Simulation summary

Experiment gives Al (Fm-3m) a = 4.05 Å (fcc, 298 K, X-ray diffraction) and a density of 2.7 g/cm³ (cast). DFT-PBE predicts that aluminum (Al) (Fm-3m) has a unit cell dimension a of 4.038 Å, a calculated density of 2.722 g/cm3, a ⟨d_NN⟩ of 2.855 Å, a distance from aluminum to the closest atom in its first coordination shell of 2.855 Å and a longest Al bond length in the first coordination shell of 2.855 Å.
In the lab, AlTaO4 (alumotantite, Pbcn) at ambient pressure shows a density of 7.47 g/cm³. DFT-PBEsol predicts that aluminum tantalate (AlTaO4) (P-4m2) (at 2.5 GPa) has a unit cell dimension a of 3.376 Å, a c lattice constant of 5.075 Å, a calculated density of 7.805 g/cm3 and a ⟨d_NN⟩ of 1.907 Å.
SevenNet-l3i5 (machine-learned potential) predicts that ordered Hf0.5Zr0.5N (C2/m) has a relative energy vs. the C2/m ordering with 50% heteroatomic pairs of -4.287 meV atom⁻¹.
DFT-PBE predicts that ordered Mg0.5Zn0.5O (R-3m) (R-3m order with 12% unlike pairs) has a relative energy vs. the R-3m ordering with 25% heteroatomic pairs of 1.632 meV atom⁻¹.
DFT-PBE gives Fe3Pt2Ni5 intermetallic (C2/m) (+4.5% biaxial strain in the (001) plane) a unit cell dimension a of 8.918 Å, a unit-cell edge length b of 2.752 Å, a c lattice constant of 10.38 Å, a calculated density of 11.20 g/cm3, a ⟨d_NN⟩ of 2.507 Å and a distance from iron to the closest atom in its first coordination shell of 2.404 Å.
Experimentally, unstrained CaSO4 (Cmcm) has a highest zone-centre phonon of 1160 cm⁻¹ (Raman). DFT-PBE predicts that CaSO4 (F-43m) (-2% uniaxial strain along [111]) (remark: without LO-TO splitting) has an ω_max(Γ) of 1062 cm^-1.
DFT-PBE predicts that Cs2BrI (P4/mmm) (-1.5% biaxial strain in the (001) plane) has an ε(0) of 9.0.
WC predicts that Hg3S2Se (P-3m1) (on the lattice of Pb3S2Se) (remark: doubtful) has a DOS at the Fermi level of 0.655 states/eV per atom.
When unstrained IrSb3 (Im-3) is measured, the volume is 24.73 Å³/atom (diffraction). MACE-MPA-0+D3(BJ) (machine-learned potential) gives skutterudite iridium triantimonide (-1.6% uniaxial strain along [111]) a volume of 24.9 Å^3/atom.
DFT-PBEsol predicts that cadmium manganese telluride (Cd2MnTe3) (Cm) has a volume of 32.2 Å^3/atom.
In experiments on MgZn2O3 (alloy, P63mc), the band gap is 3.99 eV (film, optical transmission). DFT-PBE predicts that magnesium zinc oxide (MgZn2O3) (Cm) (+2% biaxial strain in the (001) plane) has a theoretical smallest valence-to-conduction band gap at the same k-point of 1.380 eV.
DFT-PBE predicts that gallium scandium oxide (GaScO3) (Cm) has a calculated density of 4.463 g/cm3, a ⟨d_NN⟩ of 1.941 Å, a unit cell dimension a of 12.83 Å, a unit-cell edge length b of 3.200 Å, a c lattice constant of 6.090 Å and a β (conventional cell) of 104.5 degrees.
DFT-PBEsol gives Mg4Hg2Se3Te3 (P3m1) (remark: doubtful) a shear modulus (VRH average) of 10.91 GPa, a modulus of elasticity (Hill average) of 30.13 GPa, an elastic stiffness constant C11 of 57.36 GPa, an elastic stiffness constant C12 of 40.19 GPa, an elastic stiffness constant C13 of 30.74 GPa and an elastic stiffness constant C33 of 61.87 GPa.
DFT (LDA) predicts that CsCd4As3 (R-3m) (remark: doubtful: it includes the strain energy of another functional's geometry) has a heat of formation of -0.20 eV atom⁻¹.
rev-vdW-DF2 gives ordered Sn0.5Si1.5C3 (R3m) a calculated density of 4.197 g/cm3, a ⟨d_NN⟩ of 1.805 Å, a unit cell dimension a of 2.774 Å, a c lattice constant of 48.99 Å and a ⟨d⟩ from the Sn site to its 4 NNs of 2.476 Å.
Experiment gives unstrained Fe2C (ε) a saturation moment per atom of 1.15 μB. DFT (LDA) gives diiron carbide (Fe2C) (Pnnm) (+3% biaxial strain in the (100) plane, other dimensions held) a net magnetization of 1.16 μB/atom.